[PET-OMAD-S (machine-learned potential)] Ti3P2Se3 [P-62m]: volume = 17.4 Å³ per atom
[PET-OMat-S (machine-learned potential)] PbSb [P4/mmm]: volume = 32.1 Å³ per atom
[MACE-MPA-0 (machine-learned potential)] tetragonal Nb4N3: volume = 12.1 Å³ per atom
[EAM (force field)] TiTa3Co8 [P3m1], +1.5% uniaxial strain along [0001]: volume = 13.1 Å³ per atom
[GGA-PBEsol] In2O (indium suboxide) [Pn-3m]: volume = 21.1 Å³ per atom
[LDA] TaAsI [P-6m2]: volume = 21.9 Å³ per atom
[r²SCAN+rVV10] Sn3S5Se [P3m1]: volume = 23.5 Å³ per atom
[WC] PtNi3Ge4 [Pmc21], uniaxial [100] strain of +1.5%: volume = 14.1 Å³ per atom
[r²SCAN] Hf2Ti2S7Se [Cm]: volume = 21.8 Å³ per atom
[PET-OMat-S (machine-learned potential)] FeNi5 [P-3m1], -2.4% uniaxial strain along [0001]: volume = 10.8 Å³ per atom
[LDA] alpha-germanium monosulfide, (100) in-plane biaxial strain of +1%: volume = 19.5 Å³ per atom [measured: unstrained GeS (Pnma): volume 20.48 Å³/atom (diffraction)]
[SCAN] rocksalt rubidium bromide: volume = 40.9 Å³ per atom [measured: volume 40.65 Å³/atom (diffraction)]